Calculated properties

Within LAK, tetragonal Cu3NiRu (space group #107) (biaxially strained by -2.4% in the (110) plane) is found to have a near-Fermi-level density of states (DOS, window half-width ≈ 0.2 eV) of 0.928 states/eV per atom. ZnNiPCl (space group I-4m2) was studied in RPBE, where its near-Fermi-level density of states (DOS, window half-width ≈ 0.2 eV) equals 0.574 states/eV per atom. hexagonal CuCsI3 (space group #194) was studied in GGA-PBEsol (remark: doubtful), where its near-Fermi-level density of states (DOS, window half-width ≈ 0.2 eV) equals 0.714 states/eV per atom. Within PBEsol+SOC, hcp Au (biaxially strained by +0.8% in the (11-20) plane) (remark: doubtful) is found to have a near-Fermi-level density of states (DOS, window half-width ≈ 0.2 eV) of 0.337 states/eV per atom. α-LaC2 (+0.8% uniaxial deformation along [001]) was studied in WC, where its near-Fermi-level density of states (DOS, window half-width ≈ 0.2 eV) equals 0.330 states/eV per atom, its mean Fermi velocity ⟨vF⟩ equals 7.520 10⁵ m/s, its strain energy equals 1.255 meV atom⁻¹ and its uniaxial stress (tension positive) equals 2.921 GPa. Within GGA-PBEsol, rhombohedral ZnNi (space group #166) (C2/m starting geometry) is found to have a near-Fermi-level density of states (DOS, window half-width ≈ 0.2 eV) of 0.768 states/eV per atom and a mean Fermi velocity ⟨vF⟩ of 4.120 10⁵ m/s. Within GGA-PBEsol, orthorhombic AlSb (space group #59) (biaxially strained by +0.8% in the (100) plane) is found to have a near-Fermi-level density of states (DOS, window half-width ≈ 0.2 eV) of 0.484 states/eV per atom, a mean Fermi velocity ⟨vF⟩ of 7.410 10⁵ m/s, a strain energy of 1.077 meV atom⁻¹ and a mean biaxial stress (tension positive) of 0.716 GPa. Within GGA-PBEsol, tetragonal Bi2PbZn (space group #123) is found to have a near-Fermi-level density of states (DOS, window half-width ≈ 0.2 eV) of 0.506 states/eV per atom and a mean Fermi velocity ⟨vF⟩ of 10.03 10⁵ m/s. Within r²SCAN, cubic WSi2 (space group #225) is found to have a near-Fermi-level density of states (DOS, window half-width ≈ 0.2 eV) of 0.748 states/eV per atom, a mean Fermi velocity ⟨vF⟩ of 5.235 10⁵ m/s and an energy difference ΔE with respect to the P6222 phase of 832.0 meV atom⁻¹. Within rev-vdW-DF2, tetragonal FeSe (space group #129) (remark: doubtful) is found to have a near-Fermi-level density of states (DOS, window half-width ≈ 0.2 eV) of 0.753 states/eV per atom and a mean Fermi velocity ⟨vF⟩ of 2.446 10⁵ m/s. Within RPBE, rhombohedral MnSbO3 (space group #160) (biaxially strained by -2% in the (0001) plane) (remark: doubtful) is found to have a near-Fermi-level density of states (DOS, window half-width ≈ 0.2 eV) of 0.133 states/eV per atom and a spin polarization near the Fermi level of 100 %. Within r²SCAN, orthorhombic Nb2Ta3N5 (space group #38) (biaxially strained by -0.5% in the (001) plane) is found to have a near-Fermi-level density of states (DOS, window half-width ≈ 0.2 eV) of 0.035 states/eV per atom, a strain energy of 1.345 meV atom⁻¹ and a mean biaxial stress (tension positive) of -4.075 GPa. orthorhombic Cu3Rh (space group #67) was studied in r²SCAN, where its near-Fermi-level density of states (DOS, window half-width ≈ 0.2 eV) equals 0.668 states/eV per atom. alpha-Zr (space group #194) (under +2.25% shear between [0001] and [1-100]) was studied in GGA-PBEsol, where its near-Fermi-level density of states (DOS, window half-width ≈ 0.2 eV) equals 1.016 states/eV per atom, its mean Fermi velocity ⟨vF⟩ equals 3.302 10⁵ m/s, its strain energy equals 0.847 meV atom⁻¹ and its τ_shear equals 0.523 GPa. Within LDA, trigonal NbHfCN (space group #156) (fixed HfZrCN cell) is found to have a near-Fermi-level density of states (DOS, window half-width ≈ 0.2 eV) of 0.182 states/eV per atom and a mean Fermi velocity ⟨vF⟩ of 4.370 10⁵ m/s. NiAs-type TiS (-1% uniaxial deformation along [0001]) was studied in LDA, where its near-Fermi-level density of states (DOS, window half-width ≈ 0.2 eV) equals 0.603 states/eV per atom, its mean Fermi velocity ⟨vF⟩ equals 2.930 10⁵ m/s, its strain energy equals 1.272 meV atom⁻¹ and its uniaxial stress (tension positive) equals -2.666 GPa. Within LDA, orthorhombic Nb3Ta2C2N3 (space group #38) (biaxially strained by +2% in the (001) plane) is found to have a near-Fermi-level density of states (DOS, window half-width ≈ 0.2 eV) of 0.488 states/eV per atom, a strain energy of 19.38 meV atom⁻¹ and a mean biaxial stress (tension positive) of 13.99 GPa. tetragonal PbAlMn (space group #129) (fixed MnAlGe cell) was studied in GGA-PBE, where its near-Fermi-level density of states (DOS, window half-width ≈ 0.2 eV) equals 0.529 states/eV per atom, its spin polarization near the Fermi level equals -62.05 % and its largest atomic spin magnetic moment equals 1.717 Bohr magnetons. trigonal NiCoTiSi6 (space group #156) (+2% strain along the [1-100] axis, no transverse cell relaxation) was studied in r²SCAN (remark: doubtful: the average over energy may be far from the value at the Fermi level itself, and can even change the other way), where its near-Fermi-level density of states (DOS, window half-width ≈ 0.2 eV) equals 0.235 states/eV per atom. Within optB88-vdW, monoclinic AlBP2 (space group #12) is found to have a near-Fermi-level density of states (DOS, window half-width ≈ 0.2 eV) of 0.282 states/eV per atom. BaCaNb2O6 (space group P4/mmm) was studied in revPBE (remark: doubtful), where its near-Fermi-level density of states (DOS, window half-width ≈ 0.2 eV) equals 0.247 states/eV per atom. Within SCAN, hexagonal TaN (space group #187) (fixed WN cell) is found to have a near-Fermi-level density of states (DOS, window half-width ≈ 0.2 eV) of 0.028 states/eV per atom. In the lab, Mn (α, I-43m) shows an ordered moment of 2.32 μB (for Mn, site I, noncollinear antiferromagnetic state, Freeman-Watson form factor, neutron diffraction). cubic Mn (space group #229) was studied in GGA-PBEsol (remark: not the ground state), where its near-Fermi-level density of states (DOS, window half-width ≈ 0.2 eV) equals 2.068 states/eV per atom, its mean Fermi velocity ⟨vF⟩ equals 2.668 10⁵ m/s, its spin polarization near the Fermi level equals 46.30 % and its largest atomic spin magnetic moment equals 0.752 Bohr magnetons. Within PBE+D3(BJ), monoclinic GaAgSSe (space group #6) (biaxially strained by -0.75% in the (010) plane) (remark: doubtful) is found to have a near-Fermi-level density of states (DOS, window half-width ≈ 0.2 eV) of 0.354 states/eV per atom and a strain energy of 0.801 meV atom⁻¹. Within rev-vdW-DF2, rhombohedral SnGeSb2S5 (space group #160) is found to have a near-Fermi-level density of states (DOS, window half-width ≈ 0.2 eV) of 0.116 states/eV per atom. Within GFN1-xTB (tight binding), Ge3C (space group P-4m2) (+1.2% biaxial strain in the (110) plane) is found to have a near-Fermi-level density of states (DOS, window half-width ≈ 0.2 eV) of 0.019 states/eV per atom, a strain energy of 2.562 meV atom⁻¹ and a mean biaxial stress (tension positive) of 1.798 GPa. hexagonal GaCN2 (space group #194) was studied in revPBE, where its near-Fermi-level density of states (DOS, window half-width ≈ 0.2 eV) equals 0.150 states/eV per atom. Measurements on unstrained Cr3Te4 (monoclinic, C2/m) find an ordered moment of 2.68 μB (single crystal, for Cr, 3 K, field-dependent magnetization M(H)). monoclinic Cr3Te4 (space group #12) (biaxially strained by -3% in the (010) plane) was studied in GGA-PBE, where its near-Fermi-level density of states (DOS, window half-width ≈ 0.2 eV) equals 0.390 states/eV per atom, its spin polarization near the Fermi level equals 69.13 %, its largest atomic spin magnetic moment equals 3.287 Bohr magnetons, its strain energy equals 12.61 meV atom⁻¹ and its mean biaxial stress (tension positive) equals -2.811 GPa. Within GGA-PBEsol, eta-InCu2 (space group #194) (fixed Ni2In cell) is found to have a near-Fermi-level density of states (DOS, window half-width ≈ 0.2 eV) of 0.185 states/eV per atom. Within r²SCAN, InGa2As2Sb (space group P3m1) (remark: doubtful) is found to have a near-Fermi-level density of states (DOS, window half-width ≈ 0.2 eV) of 0.011 states/eV per atom. Within GGA-PBEsol, orthorhombic HfTi2CN2 (space group #44) (-0.5% uniaxial deformation along [100]) is found to have a near-Fermi-level density of states (DOS, window half-width ≈ 0.2 eV) of 0.357 states/eV per atom, a strain energy of 0.350 meV atom⁻¹ and a uniaxial stress (tension positive) of -2.236 GPa. Within RPBE, rocksalt ScN (space group #225) (-1.2% uniaxial deformation along [110]) is found to have a near-Fermi-level density of states (DOS, window half-width ≈ 0.2 eV) of 0.017 states/eV per atom, a strain energy of 2.031 meV atom⁻¹ and a uniaxial stress (tension positive) of -4.439 GPa.